DFT (PBEsol) run on PbSi6C3Ge4 (space group Cm) finished: Pb-site bond length averaged over the 3 nearest neighbours = 2.885 Å
DFT (r2SCAN) run on SrPb5Te6 (space group C2/m) finished: conduction-band effective mass = 0.18 mₑ
PBEsol+DMFT run on HfV2C2 (space group R-3m), +3% uniaxial strain parallel to [11-20] finished: largest lasting magnetic moment of any d shell in the paramagnetic regime = 0.142 μ_B, maximum equal-time d-shell moment = 1.765 μ_B, quasiparticle mass renormalisation = 1.204
rVV10+SOC run on TiV3Te8 (space group R-3m), spins up-up-down finished: N(E) within ~0.4 eV of E_F = 0.778 states/eV per atom, maximum local spin moment = 1.332 μ_B, maximum on-site orbital magnetic moment (absolute value) = 0.026 μ_B, energy with respect to the calculation started from parallel spins = 17.06 meV per V atom
SevenNet-0 (machine-learned potential) run on LiOsCl6 (space group R-3) finished: volume per atom = 23 Å3/atom
DFT (PBEsol) run on Cs5AuO2Te (space group P4/mmm), -0.75% uniaxial strain parallel to [001] finished: median optical transition energy E_med = 5.451 eV, ΔE vs. the undeformed cell = 0.295 meV atom⁻¹, longitudinal stress in uniaxial tension (+) or compression (−) = -0.311 GPa
HSE06+D3 run on Bi3SbSeTe5 (space group Pm), -0.5% biaxial strain in the (001) plane finished: volume per atom = 33 Å3/atom
DFT (r2SCAN) run on BaSr2CaZr2Ti2O12 (space group R3m) finished: conduction-band effective mass = 0.99 mₑ
EAM (force field) run on MoCo2Al (space group Fm-3m) finished: volume per atom = 14 Å3/atom
DFT (r2SCAN) run on SrCo3V4O12 (space group Im-3) finished: magnetization M = 0.7 Bohr magnetons per atom
DFT (LDA) run on Mn2Al2Si (space group P-3m1) finished: magnetization M = 0.7 Bohr magnetons per atom
r2SCAN+D3(BJ) run on C4H9PO4S (space group Pc) finished: conduction-band effective mass = 3.05 mₑ
r2SCAN+rVV10 run on C5FeS5 (space group C2/c) finished: conduction-band effective mass = 2.96 mₑ
DFT (r2SCAN) run on RhPdAs (space group P-62m), -1% uniaxial strain along [0001] finished: average transverse strain = 0.339 %
DD-RSH-CAM run on Cd2AlIn3Se8 (space group R-3m) finished: calculated E_gap = 1.6 eV
DFT (r2SCAN) run on MgVF6 (space group C2/m), +1% isotropic strain within the (100) plane finished: volume per atom = 13 Å3/atom
N12 run on Mn2CoAl (space group F-43m) (remark: doubtful) finished: magnetization M = 0.5 Bohr magnetons per atom [measured: saturation moment per atom 0.515 μB (polycrystal, 5 K, SQUID VSM magnetisation)]
DFT (PBEsol) run on La2TiZnAs2O2 (space group P-4m2), +1.5% uniaxial strain parallel to [100] finished: calculated E_gap = 0.0 eV
DFT (PBEsol) run on La4SbP2Te (space group P2/m) finished: Debye temperature from elastic constants = 269.3 K
DFT (r2SCAN) run on HgPb3S3Se (space group Pmmm) finished: ΔE_f = -0.5 eV atom⁻¹
hybrid DFT (HSE06) run on Sc3O (space group R-3c) finished: N(E) within ~0.2 eV of E_F = 0.736 states/eV per atom
DFT (LDA) run on Zn6STe5 (space group P3m1) finished: volume per atom = 25 Å3/atom
DFT (PBEsol) run on VNi2Si (space group P2_1/m), at 10 gigapascals finished: volume per atom = 11 Å3/atom
rev-vdW-DF2 run on Hf2ZrSnTe6S2 (space group P2/m) finished: volume per atom = 30 Å3/atom